{"formula": "ZnBe3WN4", "sg": "R3m", "xc": "r2SCAN", "G [GPa]": 143, "Young's modulus E [GPa]": 360}
{"formula": "CdSnAs", "sg": "P-3m1", "xc": "r²SCAN+rVV10", "E_f [eV/atom]": -0.1}
{"formula": "CoF2", "sg": "P-31m", "measured": "CoF2 (P42/mnm): density = 4.46 g/cm³ (298 K)", "xc": "r²SCAN+U", "theoretical density [g cm⁻³]": 4.69, "decomposition energy (negative if stable) [meV per atom]": 31}
{"formula": "Ti3O5", "sg": "C2/c", "xc": "r²SCAN+U", "largest atom-resolved magnetic moment [μ_B]": 0.65, "saturation magnetic polarisation Js [T]": 0.00, "ferromagnetic stabilization energy relative to the lowest competing magnetic order [meV per magnetic atom]": -8}
{"formula": "LiMnAs", "sg": "P4/nmm", "measured": "volume = 18.72 Å³/atom (diffraction)", "xc": "r²SCAN+rVV10", "atomic volume [A^3/atom]": 18}
{"formula": "Ba2Hg6Sc3CrOs4O24", "sg": "R-3", "xc": "HSE06", "computed minimum direct band gap [eV]": 1.46}
{"formula": "Nb2SiO4", "sg": "Fd-3m", "xc": "r2SCAN", "largest atom-resolved magnetic moment [μ_B]": 0.33, "saturation magnetic polarisation Js [T]": 0.00, "Fermi-level spin polarization magnitude [%]": 0.00, "ferromagnetic stabilization energy relative to the lowest competing magnetic order [meV per magnetic atom]": -10}
{"formula": "BeCN2", "sg": "Pca21", "xc": "r2SCAN", "G [GPa]": 119, "Young's modulus E [GPa]": 250}
{"formula": "FeMoO4", "sg": "I4_1md", "xc": "r²SCAN+U", "net magnetization after relaxing the spin orientations [T]": 0.00, "energy of the FM state above the lowest magnetic order (collinear or noncollinear) [meV per magnetic atom]": 111}
{"formula": "Ca2MgZnAs2Cl2", "sg": "P3m1", "xc": "r2SCAN", "theoretical density [g cm⁻³]": 3.26, "decomposition energy (negative if stable) [meV per atom]": 15, "cohesive energy of the solid [eV/atom]": 3.58}
{"formula": "MoNSeO7", "sg": "P2_1/c", "xc": "r²SCAN+rVV10", "E_f [eV/atom]": -1.1}
{"formula": "Cr2SnSe5", "sg": "P-6m2", "xc": "r²SCAN+rVV10", "atomic volume [A^3/atom]": 22}
{"formula": "AgUO4", "sg": "Cmmm", "xc": "r2SCAN", "E_f [eV/atom]": -2.2}
{"formula": "PbGeF6", "sg": "R-3", "xc": "HSE06", "computed minimum direct band gap [eV]": 6.95}
{"formula": "Ni2C", "sg": "Pnnm", "xc": "the RPA on formation and cohesion (on r²SCAN's orbitals)", "RPA formation energy [eV/atom]": 0.24, "RPA cohesive energy [eV/atom]": 4.97}
{"formula": "AlWO5", "sg": "P-1", "xc": "HSE06+D3", "computed minimum direct band gap [eV]": 4.19, "theoretical density [g cm⁻³]": 6.29}
{"formula": "AlPO4", "sg": "C2/m", "measured": "AlPO4 (P3221): formation enthalpy = -1734 kJ/mol (298.15 K, HF solution calorimetry of Juza et al.)", "xc": "r2SCAN", "E_f [eV/atom]": -2.8}
{"formula": "Mn4CoGa3", "sg": "Im-3m", "xc": "r2SCAN", "net magnetic moment μ [μB per atom]": 2.0}
{"formula": "Mn5NiSi6", "sg": "P2_1/m", "xc": "r2SCAN", "atomic volume [A^3/atom]": 13}
{"formula": "TaPt2B", "sg": "P4/nmm", "xc": "r2SCAN", "E_f [eV/atom]": -0.4}
{"formula": "beta-V2O5", "xc": "r²SCAN+U", "net magnetic moment μ [μB per atom]": 0.0}
{"formula": "VRhGe(100)", "sg": "Pnma", "xc": "r2SCAN", "E_surf [J m⁻²]": 1.9}
{"formula": "Sc3Co4Pd2In3", "sg": "I4/mmm", "xc": "r2SCAN", "net magnetic moment μ [μB per atom]": 0.0}
{"formula": "Y4GaN5", "sg": "Cmcm", "xc": "r2SCAN", "theoretical density [g cm⁻³]": 5.74, "cohesive energy of the solid [eV/atom]": 5.84}